Calculated properties

Task: estimate the MACE-MPA-0 (machine-learned potential) result for tetragonal NiRhYB2C(100) (I-4m2) (thickness t = 7.2 Å).
Answer: E_surf 1.87 J/m^2

Task: estimate the r²SCAN+D3(BJ) result for tetragonal BiLaO2I2 (P4mm).
Answer: E_onset (α = 10 μm⁻¹) 3.378 eV, spectral reflectance at 589 nm 20.96 %, n at 589 nm 2.689, absorption index k at 589 nm 0.000, n at 193 nm 1.716 and absorption index k at 193 nm 1.411

Task: estimate the WC result for cubic NbO (Pm-3m).
Answer: electronic density of states near the Fermi level (within about 0.4 eV) 0.404 states/eV per atom

Q: What does r²SCAN give for a neutral Sn antisite on the Se site in hexagonal SnSc4C2Se (P-6m2) (32-atom supercell)?
A: The electronic density of states near the Fermi level (within about 0.4 eV) is 0.268 states/eV per atom.

Task: estimate the HSE06 result for a neutral F monovacancy in rhombohedral RhYF6 (R-3) (32-atom supercell) (remark: doubtful: it relaxed to a cell whose proportions differ from the given one's by over 8%).
Answer: calculated widest gap in the density of states around EF 3.155 eV, calculated HOMO-LUMO energy gap ΔEHL 3.155 eV, total magnetization of the cell 1 μ_B and largest local spin magnetic moment μ_spin 0.698 μ_B

Q: What does SevenNet-0 (machine-learned potential) give for the (110) surface of Ti2TaSb (P4/mmm) (4.9 Å film)?
A: The E_surf is 1.07 J/m^2.

Q: What does r²SCAN give for tetragonal AlAgMg6(100) (I4/mmm) (thickness t = 4.5 Å)?
A: The E_surf is 0.80 J/m^2.

Q: What does r²SCAN+D3(BJ) give for Te replacing S (site 2 of 3) in triclinic In2S3 (P1) (sublattice concentration 1/21) (remark: doubtful: this method may have relaxed the cell to another structure than the given one)?
A: The substitution energy E_sub is 1.13 eV.

Q: What does HSE06 give for monoclinic Ga5Au2(001) (C2/c) (thickness t = 9.8 Å)?
A: The calculated band gap is 0.00 eV.

Measurements on undoped Zn2PN3 (Cmc21) find a band gap of 3.8 eV (powder, 295 K, diffuse reflectance).
Q: What does PBEsol give for Sb replacing P in orthorhombic Zn2PN3 (Cmc21) (doped with 12.5% antimony) (remark: doubtful: the cell isn't fully relaxed)?
A: The calculated widest gap in the density of states around EF is 2.079 eV and the calculated HOMO-LUMO energy gap ΔEHL is 2.079 eV.

Q: What does r²SCAN+D3(BJ) give for Pd replacing In in tetragonal In2CdO4 (I41/amd) (sublattice concentration 1/8) (remark: doubtful)?
A: The substitution energy E_sub is 4.07 eV.

Q: What does HISS give for a neutral Pt antisite on the Se site (site 3 of 4) in a sheet of PtHf2Se4Te2 (27-atom supercell) (remark: doubtful)?
A: The calculated widest gap in the density of states around EF is 0.677 eV and the calculated HOMO-LUMO energy gap ΔEHL is 0.677 eV.

Measurements on CsH (Fm-3m) find a band gap of 4.4 eV (at zero pressure).
Task: estimate the HSE06 result for the (110) surface of CsCl-type CsH (Pm-3m) (13.1 Å film) (remark: doubtful: the cell, or its vacuum, may be too small for this result).
Answer: calculated band gap 2.80 eV

Task: estimate the LDA result for tetragonal Zn5SeTe4 (I-4m2).
Answer: orientationally averaged effective hole mass (harmonic average) 0.178 m₀

Task: estimate the MS-PBEl result for Sr3GeO (Pnma).
Answer: calculated widest gap in the density of states around EF 0.576 eV and calculated HOMO-LUMO energy gap ΔEHL 0.576 eV

Q: What does HSE12 give for Nb replacing Cr in Cu3Au-type Pt3Cr (sublattice concentration 1/8) (remark: doubtful: the run may have ended in a false, metastable or unconverged electronic or spin state)?
A: The electronic density of states near the Fermi level (within about 0.4 eV) is 0.554 states/eV per atom, the spin polarization around the Fermi energy is 25.65 %, the total magnetization of the cell is 24.7 μ_B and the largest local spin magnetic moment μ_spin is 3.849 μ_B.